formula & symmetry & case & method & remark & V/N [Å^3/atom] & experimental value \\
\hline
B₄PuRu & Cmmm & +3% strain applied along the [010] axis & PET-OMat-S (machine-learned potential) & not the ground state & 10.4 & - \\
Cu₇In & Fm-3m & - & r²SCAN & - & 12.7 & - \\
C12H10I2ZnN2O4 & P-1 & - & rVV10 & doubtful: the cell isn't fully relaxed & 12.1 & - \\
Al₇CaMgSr & P-4m2 & external pressure of 6 GPa & PBEsol & - & 20.0 & - \\
trigonal tellurium & P3₂21 & - & PET-MAD-S 1.6 (machine-learned potential) & doubtful: it relaxed to a cell whose proportions differ from the given one's by over 8% & 36.6 & volume 33.77 Å³/atom (diffraction) \\
SnAu & Pm-3m & - & OFR2 & - & 21.3 & SnAu (P63/mmc): volume 22.35 Å³/atom (diffraction) \\
metacinnabar (mercury(II) sulfide) & - & +0.75% (001) biaxial strain & MACE-MPA-0 (machine-learned potential) & - & 27.2 & unstrained HgS (F-43m): volume 25.05 Å³/atom (diffraction) \\
Al₇NiRh₂Ru₄ & C2/m & - & HSE06 & - & 12.9 & - \\
AlGa₂N₄Y & I-4 & - & r²SCAN & - & 12.6 & - \\
Ca₂GeZn & Fm-3m & - & HSE06 & - & 24.5 & - \\
C₆H₈N₂O₂ & P2₁/c & +2% (010) biaxial strain & r2SCAN+D3(BJ) & - & 8.7 & unstrained C6H8N2O2 (P21/c): volume 9.31 Å³/atom (293 K, diffraction) \\
MgCdZn2S4 & R3m & +1.5% biaxial strain in the (0001) plane & PET-OMAD-S (machine-learned potential) & - & 21.8 & - \\
ZrSnS2Se2 & Cm & - & PBEsol & - & 24.5 & - \\
NbTaW₆ & Cmmm & - & PBEsol & doubtful: it relaxed to a cell whose proportions differ from the given one's by over 8% & 16.1 & - \\
P₄Tb₃Zr & Cmmm & - & PBEsol & - & 20.5 & - \\
SrCaTi2N4 & P4mm & - & r2SCAN-L & - & 14.0 & - \\